Within GGA-PBE, ordered Ge1.5Si1.5N4 (space group C2, No. 5) (remark: doubtful: it includes the strain energy of another functional's geometry) is found to have a heat of formation of -0.41 eV atom⁻¹. Pt6 S1 Te5 (space group Cm, No. 8) (+1.8% shear strain between [100] and [010]) was studied in GGA-PBE, where its DOS near EF (about ±0.4 eV) equals 0.468 states/eV per atom. O3 Rb1 Ta1 (space group Amm2, No. 38) was studied in r2SCAN+D3(BJ)-ATM, where its calculated electronic band gap equals 2.78 eV. α-TiNBr was studied in LDA+U, where its calculated electronic band gap equals 0.93 eV. Within GFN1-xTB (tight binding), Pb1 Se1 (space group Cmcm, No. 63) (remark: doubtful: it relaxed to a cell whose proportions differ from the given one's by over 8%) is found to have a volume per atom of 26.0 Å³/atom. When Pb1 Se1 (Fm-3m) is measured, the volume is 28.45 Å³/atom (120 K, diffraction). BaTiO3 (space group Amm2) was studied in DFT-LDA, where its electron band mass equals 0.67 m₀. Measurements on BaTiO3 (phase not stated) find an electron mass of 10 m_e (smallest effective mass, slightly oxygen-deficient). Within GGA-PBE, Li1 O6 Rb1 Ta2 (space group R32, No. 155) is found to have a mass per unit volume of 7.184 g/cm^3, an average nearest-neighbor distance of 2.131 Å, a unit cell dimension a of 5.629 Å, a unit cell dimension c of 13.90 Å and a Rb-site bond length averaged over the 12 nearest neighbours of 2.829 Å. rutile HfO2 (space group P42/mnm) (+1.2% uniaxial strain along [100]) was studied in GGA-PBEsol, where its frequency of the lowest Γ-point optical mode (negative values denote imaginary frequencies) equals 96.45 1/cm and its mean clamped-ion dielectric constant equals 4.722. In the lab, unstrained HfO2 (phase not stated) shows an electronic permittivity of 4 (refractive index squared). Within GGA-PBEsol, ε-FeSi (space group P213, No. 198) is found to have a volume per atom of 10.8 Å³/atom. Within GGA-PBE, TiOF2 (space group P4/mmm) (at 3 GPa) is found to have a volume per atom of 14.0 Å³/atom. ordered In0.8Al0.2Sb (space group Imm2, No. 44) (on the lattice of Ga4AlSb5) was studied in optB88-vdW, where its calculated smallest valence-to-conduction band gap at the same k-point equals 0.638 eV. Within GGA-PBEsol, N4 Si2 Zr1 (space group P21/m, No. 11) is found to have a volume per atom of 12.4 Å³/atom. A nanosheet of ordered GaSe0.5S0.5 (-1% biaxial strain in its plane) was studied in DFT-LDA (remark: doubtful), where its direction-averaged hole mass mh (harmonic mean) equals 0.253 m₀. Ba1 Hf2 O6 Sr1 (space group P4/mmm, No. 123) (+2.4% shear strain between [110] and [001]) was studied in r2SCAN meta-GGA, where its strain energy per atom equals 2.391 meV atom⁻¹ and its shear stress τ equals 2.266 GPa. Al5 As2 Ga1 N4 (space group P3m1, No. 156) (-1.5% biaxial strain in the (0001) plane) was studied in GGA-PBE, where its volume per atom equals 14.1 Å³/atom. C1 Cd1 Sc3 (space group Pm-3m, No. 221) was studied in GGA-PBEsol, where its volume per atom equals 18.3 Å³/atom. InHgS (space group P4/mmm) was studied in GGA-PBE, where its volume per atom equals 29.3 Å³/atom. Within DFT-LDA, Hg1 Pb1 Se2 (space group P3m1, No. 156) is found to have a direction-averaged hole mass mh (harmonic mean) of 0.548 m₀. Hf2SSeTe2 (space group P3m1) was studied in MS2, where its calculated electronic band gap equals 0.00 eV. Mo3 Se5 Te3 W1 (space group P3m1, No. 156) was studied in GGA-PBE, where its calculated electronic band gap equals 0.45 eV. Within PBE+U, Al2 Eu1 In2 Pt4 (space group P63/mmc, No. 194) is found to have a largest atomic spin magnetic moment of 6.690 μB. Within r2SCAN meta-GGA, ordered In0.375Al0.625P (space group P3m1, No. 156) is found to have a direction-averaged hole mass mh (harmonic mean) of 0.391 m₀. Within PET-MAD-S 1.6 (machine-learned potential), a sheet of HfSSe (-1% biaxial strain in its plane) (remark: without LO-TO splitting) is found to have a highest optical phonon frequency at Γ of 309 1/cm. Within GGA-PBEsol, Cr1 K1 La1 O3 (space group Imm2, No. 44) (remark: not the ground state) is found to have a volume per atom of 14.4 Å³/atom.